DFT-PBEsol gives Ga2Al2N3As (Cm) a density of states within about 0.2 eV of the Fermi energy of 0.090 states/eV per atom.
DFT (LDA) gives TiFeCoIn (F-43m) a C$_{44}$ of 104.8 GPa, a polycrystalline Poisson's ratio ν (Hill average) of 0.298, a v$_L$ (polycrystal) of 6.129 km s⁻¹, a v$_t$ (polycrystal) of 3.289 km s⁻¹ and a Debye temperature Θ$_D$ from the average sound velocity of 466.7 K.
HISS gives PtSeSO8 (Cm) (-0.8% biaxial strain in the (010) plane) a calculated lowest direct bandgap of 4.683 eV.
DFT-HSE06 predicts that Ga4AlN2As3 (R3m) (-0.5% biaxial strain in the (0001) plane) has a density of states within about 0.2 eV of the Fermi energy of 0.074 states/eV per atom, a strain-induced change in total energy of 0.524 meV atom⁻¹ and an average in-plane stress (tensile positive) of -0.930 GPa.
MACE-MPA-0 (machine-learned potential) predicts that FeCoScGe$_2$ (I$\bar{4}$m2) (-2.25% biaxial strain in the (001) plane) has a lowest ω$_{opt}$(Γ) (< 0 if imaginary) of 104.2 1/cm.
DFT-PBEsol gives Sr2IrGe (R3m) a bulk modulus of 29 GPa.
DFT-PBEsol predicts that GdKTe$_2$ (R$\bar{3}$m) (+1.6% uniaxial strain along [0001]) has a cell volume per atom of 35 Å^3/atom. Experimentally, unstrained GdKTe2 (R-3m) has a volume of 35.66 Å³/atom (diffraction).
DFT-r2SCAN predicts that AlWO$_4$ (C2/m) (+1.5% shear strain between [100] and [010]) (remark: without LO-TO splitting) has a highest phonon wavenumber at q = 0 (without LO–TO splitting) of 895 1/cm.
vdW-DF3-opt2 gives Ag$_2$BeI$_4$ (I$\bar{4}$2m) an effective mass of electrons of 0.23 m_e.
DFT-PBEsol predicts that Na5HBr3F (Cm) has a bulk modulus of 22 GPa.
DFT-HSE06 gives AlTeS (Cmcm) (at 4.5 GPa) a lowest ω$_{opt}$(Γ) (< 0 if imaginary) of -195.0 1/cm.
DFT-r2SCAN predicts that Ti$_6$BSi$_2$ (P$\bar{6}$2m) has a cell parameter a of 6.774 angstrom, a c of 3.303 angstrom, a density of 4.481 g/cm3 and an avg. NN distance r$_{NN}$ of 2.495 angstrom. Experiment gives it a = 6.801, c = 3.338 Å (diffraction).
DD-RSH-CAM predicts that K2CdGeS4 (I-4) (on the lattice of K2CdGeSe4) has a calculated electronic band gap of 3.9 eV.
DFT-PBEsol gives TiNb$_2$Mg (P4/mmm) a cell volume per atom of 18 Å^3/atom.
DFT-r2SCAN gives Ga$_2$InP$_2$Sb (Cm) a formation enthalpy of -0.3 eV atom⁻¹.
DFT-PBEsol predicts that AlMn$_2$Mo (Fm$\bar{3}$m) (-3% biaxial strain in the (001) plane) has a lowest ω$_{opt}$(Γ) (< 0 if imaginary) of 201.0 1/cm.
DFT-r2SCAN predicts that PdMn$_2$Ge (P4/mmm) has a density of 7.961 g/cm3, an avg. NN distance r$_{NN}$ of 2.746 angstrom, a cell parameter a of 4.004 angstrom, a c of 3.759 angstrom and a ⟨d$_{NN}$⟩ (Pd site, 12-fold coordination) of 2.774 angstrom.
DFT-r2SCAN predicts that Zn$_5$S$_2$Se$_2$Te (I$\bar{4}$m2) (remark: doubtful) has a hole conductivity effective mass (directional harmonic mean) of 0.352 m_e.
SevenNet-l3i5 (machine-learned potential) gives TiZrCl$_6$ (Fm$\bar{3}$m) (remark: not the ground state) a formation enthalpy of -1.6 eV atom⁻¹.
CHGNet 0.3.0 (machine-learned potential) predicts that Ti6O (P-31m) (-2% uniaxial strain along [11-20]) has a strain-induced change in total energy of 0.626 meV atom⁻¹ and a uniaxial stress (tension positive) of -0.652 GPa.
DFT (LDA) predicts that InAu$_2$ (I4/mcm) has a formation enthalpy of -0.2 eV atom⁻¹.
DFT-PBEsol gives pyrite-type SiN$_2$ (+2% uniaxial strain along [111], other dimensions held) a lowest ω$_{opt}$(Γ) (< 0 if imaginary) of 396.0 1/cm, a ⟨ε$_∞$⟩ of 5.652, a polarization-averaged long-wavelength refractive index of 2.377 and a signed birefringence (n$_ε$ − n$_ω$) of 0.028.
DFT-PBEsol predicts that TiPd2In (Fm-3m) has a C$_{44}$ of 70.48 GPa and a polycrystalline Poisson's ratio ν (Hill average) of 0.411.
DFT-r2SCAN gives GeZr2O6 (Cm) (on the lattice of HfZr2O6) an avg. NN distance r$_{NN}$ of 2.021 angstrom and a ⟨d$_{NN}$⟩ (Ge site, 6-fold coordination) of 2.000 angstrom.